DFT results

We ran DFT-HSE06 on H12 Mg3 Rh2 (R3) and found that its calculated band gap is 3.98 eV.
We ran DFT-r2SCAN on Ta2VN5 (C2/m) and found that its calculated band gap is 1.07 eV.
When As2 Mn1 Te4 (R-3m) is calculated with DFT-HSE06, the calculated band gap is 0.64 eV.
When Ba1 O1 (P42/mmc) is calculated with DD-r²SCANH with spin-orbit coupling, the calculated band gap is 3.74 eV. Measurements on Ba1 O1 (rocksalt, Fm-3m) find a band gap of 4.0 eV.
We ran DFT-r2SCAN on Cu1 O6 W2 (P4/mmm) and found that its calculated band gap is 0.00 eV.
When Na2 O2 S1 Ti1 (Cmcm) is calculated with DFT-HSE06, the calculated band gap is 3.57 eV.
We ran DFT-r2SCAN on YNiO3 (P1) and found that its calculated band gap is 0.28 eV.
We ran DFT-HSE06 on Ca1 Cd1 O6 Pr1 Sb1 (Pc) (remark: 4f levels left out) and found that its calculated band gap is 4.03 eV.
When Sr3O2 (P4/mmm) is calculated with DFT-r2SCAN, the calculated band gap is 0.00 eV.
When Hf1 Mn2 O6 (P-31m) is calculated with r²SCAN+U, the calculated band gap is 2.36 eV.
When Cd2 O3 Sr1 (P-3m1) is calculated with DFT-HSE06, the calculated band gap is 2.25 eV.
We ran DFT-r2SCAN on Hf4 N9 Na2 V3 (C2/m) and found that its calculated band gap is 0.00 eV.
When Ba1 O5 Ru2 (P-6m2) is calculated with DFT-r2SCAN, the calculated band gap is 0.00 eV.
When In2 Na3 (I213) is calculated with DFT-r2SCAN, the calculated band gap is 0.00 eV.
We ran DFT-HSE06 on Li1 Se1 Te1 Y1 (R3m) and found that its calculated band gap is 1.76 eV.
When B6 Li1 Na5 O12 (P1) is calculated with DFT-HSE06, the calculated band gap is 8.38 eV.
When Bi1 O4 Y1 (P2/c) is calculated with G0W0 with spin-orbit coupling, the calculated band gap is 2.28 eV.
We ran DFT-HSE06 on Ag2 F4 Sr1 (P4/mmm) and found that its calculated band gap is 2.51 eV.
When Bi5 Sn3 Tb1 (Pm) (nonmagnetic calculation) is calculated with r²SCAN+rVV10 (remark: 4f levels left out), the calculated band gap is 0.00 eV.
We ran DFT-HSE06 on Dy1 Fe1 O3 (P63cm) (remark: 4f levels left out) and found that its calculated band gap is 3.05 eV. When Dy1 Fe1 O3 (Pnma) is measured, the band gap is 2.1 eV (nanostructure).
We ran DFT-HSE06 on Mg1 N3 Re1 (P21) and found that its calculated band gap is 2.77 eV.
We ran HSEsol on F6 H1 Na1 Ti1 (C2/c) and found that its calculated band gap is 6.96 eV.
When As1 F5 (R32) is calculated with DFT-HSE06, the calculated band gap is 7.49 eV.
When Hf1 O5 Zn3 (Pca21) is calculated with DFT-r2SCAN, the calculated band gap is 1.57 eV.
We ran DFT-r2SCAN on Bi2 Cs1 Na2 Y1 (P-3m1) and found that its calculated band gap is 0.79 eV.
We ran DFT-r2SCAN on Be1 H6 Rb2 Sr1 (P1) and found that its calculated band gap is 3.37 eV.
We ran GW (G0W0@HSE06) on F1 Li1 O2 Zn2 (Cmc21) and found that its calculated band gap is 5.07 eV.
We ran DFT-r2SCAN on Ge2 Ru3 (P21/m) and found that its calculated band gap is 0.00 eV.
When Te2S (Pm) is calculated with r²SCAN+rVV10, the calculated band gap is 0.70 eV.
When H1 N2 Si1 Ta1 (P3m1) is calculated with DFT-HSE06, the calculated band gap is 1.10 eV.
When Se1 Te2 Zn3 (Cc) is calculated with DFT-HSE06, the calculated band gap is 2.23 eV.
When Ge1 Hf2 O6 (C2/c) is calculated with DFT-r2SCAN, the calculated band gap is 4.71 eV.